Calculated properties

vdW-DF-cx predicts that IrRh in P4/mmm (ε_biax = -2.25% in the (001) plane, all other strains zero) (remark: without LO-TO splitting) has a highest Γ-point phonon frequency of 245 cm-1.
PBE+D3(BJ) predicts that HgNSe3 in C2/m has a lattice parameter along the a axis of 6.146 Å, a length of lattice vector b of 10.73 Å, a unit-cell parameter c of 6.740 Å, a mass density of 6.991 g/cm^3, a mean nearest-neighbour distance of 2.055 Å and a lattice angle β of the conventional cell of 105.3 °.
GGA-PBEsol predicts that MnFePdNi5 in Pmm2 has a volume per atom of 11.3 A^3/atom.
GGA-PBEsol gives monoclinic nickel diphosphide ((100)-plane biaxial strain: +1.6%) (remark: doubtful: the gap is so narrow that the bands may be inverted) a directional harmonic mean hole mass ⟨1/mh*⟩⁻¹ of 0.187 m₀.
GGA-PBE gives O3-NaRhO2 ((0001)-plane biaxial strain: +1.5%) a total energy per atom referenced to zero strain of 4.553 meV atom⁻¹ and a direction-averaged in-plane stress σip (positive for tension) of 4.242 GPa.
rev-vdW-DF2 gives ordered Sn0.5Ge2.5C in P3m1 a near-Fermi-level density of states (DOS, window half-width ≈ 0.4 eV) of 0.180 states/eV per atom.
PET-OMAD-S (machine-learned potential) gives ordered SnS0.5Se0.25Te0.25 in Cmmm (remark: without LO-TO splitting) a highest Γ-point phonon frequency of 174 cm-1.
GGA-PBE gives HgSTe4 in Pmmn a volume per atom of 33.2 A^3/atom.
HSE06@PBE predicts that GeSi2N4 in Cc (-2% biaxial strain in the (001) plane) has a calculated band gap Eg of 4.91 eV.
r²SCAN gives RuNiSnSi in Pmn21 a calculated band gap Eg of 0.00 eV.
GGA-PBE predicts that MnPd in Pm-3m (remark: not the ground state) has a near-Fermi-level density of states (DOS, window half-width ≈ 0.2 eV) of 0.517 states/eV per atom, a ⟨vF⟩ of 6.459 10⁵ m/s and a max. atomic spin moment ms of 4.339 μ_B. Measurements on MnPd (P4/mmm) find an ordered moment of 4.4 μB (for Mn, neutron diffraction).
GGA-PBE predicts that Ba4SbNbS8 in C2/m ([010] axis strained uniaxially by -1.2%) has a volume per atom of 27.9 A^3/atom.
r²SCAN predicts that BaHfSi3O9 in P-6c2 (ε_biax = +1.6% in the (0001) plane, all other strains zero) has a total energy per atom referenced to zero strain of 4.801 meV atom⁻¹ and a direction-averaged in-plane stress σip (positive for tension) of 3.680 GPa.
GGA-PBE gives Na2BiSbO6 in R3 a conduction-band effective mass of 0.77 m₀.
r²SCAN gives Pt5Se4 in P21/c a lattice parameter along the a axis of 6.614 Å, a length of lattice vector b of 4.658 Å, a unit-cell parameter c of 11.21 Å, a mass density of 12.68 g/cm^3, a mean nearest-neighbour distance of 2.449 Å and a lattice angle β of the conventional cell of 101.6 °. Experimentally, it has a = 6.584, b = 4.602, c = 11.1 Å (single crystal, X-ray diffraction, on the paper's own axes) and a density of 12.98 g/cm³ (X-ray density, X-ray diffraction).
r²SCAN gives K2AgSbBr6 in Fm-3m a volume per atom of 34.5 A^3/atom.
LDA (VWN) predicts that ordered WS0.5Se1.5 in P-3m1 (5% unlike-species pairs, P-3m1 ordering) has a calculated band gap Eg of 0.62 eV.
GGA-PBE predicts that RuNi in C2/m has a near-Fermi-level density of states (DOS, window half-width ≈ 0.2 eV) of 1.183 states/eV per atom and a ⟨vF⟩ of 3.267 10⁵ m/s.
LDA predicts that ordered SbTe0.5Se0.5 in P3m1 (remark: doubtful: the gap is so narrow that the bands may be crossed or inverted) has a calculated band gap Eg of 0.03 eV.
HSE06@PBE predicts that ordered W0.5Mo0.5S2 in P-6m2 ((0001)-plane biaxial strain: -1%) has a calculated band gap Eg of 1.31 eV. When unstrained W0.5Mo0.5S2 (alloy, P63/mmc) is measured, the band gap is 1.4 eV (photoluminescence at ambient conditions).
LDA predicts that Ge (germanium) has a shear modulus (VRH average) of 48.91 GPa, a Hill Young's modulus EH of 119.8 GPa, a C11 of 120.9 GPa, a C12 of 48.40 GPa, a C44 of 59.79 GPa and a Poisson's ratio (Hill) of 0.225. Experimentally, it has a shear modulus of 55.3 GPa, a Young's modulus of 132 GPa, a C11 of 128.5 GPa (single crystal, 298 K, adiabatic), a C12 of 48 GPa (cubic, single crystal, 298 K), a C44 of 67 GPa (diamond, single crystal) and a Poisson's ratio of 0.26 (diamond, 300 K).
rVV10 gives IrCo3Si4 in R3 a C44 of 90.19 GPa, a Poisson's ratio (Hill) of 0.314, a polycrystalline P-wave velocity of 6.313 km/s, a shear sound speed (polycrystalline) of 3.289 km/s and a Debye temperature from elastic constants of 481.4 K.
r²SCAN gives ordered InP0.5Sb0.5 in P3m1 a volume per atom of 30.3 A^3/atom.
GGA-PBE predicts that Ti2Mo2CN3 in P3m1 (-1.5% uniaxial deformation along [0001], cell otherwise fixed) (remark: doubtful) has a near-Fermi-level density of states (DOS, window half-width ≈ 0.2 eV) of 0.546 states/eV per atom, a degree of spin polarisation around EF of -18.16 % and a max. atomic spin moment ms of 0.327 μ_B.
MACE-MPA-0 (machine-learned potential) gives Cu2Co3Ni3 in P4mm (remark: without LO-TO splitting) a highest Γ-point phonon frequency of 254 cm-1.
PET-MAD-S 1.6 (machine-learned potential) predicts that BiNbSe4 in P-6m2 (remark: doubtful: it includes the strain energy of another functional's geometry) has an E_form of -0.40 eV atom⁻¹.
WC predicts that a free-standing 2D crystal of VMoS2Se2 (remark: doubtful) has a WF of 4.83 eV.
GGA-PBE gives GaAlNP in P3m1 a volume per atom of 16.1 A^3/atom.
PET-OMat-S (machine-learned potential) gives ordered ZnS0.5Se0.5 in P3m1 (remark: without LO-TO splitting) a highest Γ-point phonon frequency of 283 cm-1.
r2SCAN+rVV10 gives Au3In2Ag in C2/m a near-Fermi-level density of states (DOS, window half-width ≈ 0.2 eV) of 0.264 states/eV per atom.
GGA-PBE gives PbGe5 in P21 a volume per atom of 24.2 A^3/atom.
LDA gives Pb2Ga2S5 in P-3m1 a near-Fermi-level density of states (DOS, window half-width ≈ 0.2 eV) of 0.085 states/eV per atom, a C11 of 25.00 GPa, a C12 of 116.1 GPa, a C13 of 31.80 GPa, a C33 of 65.56 GPa and a C44 of 5.46 GPa.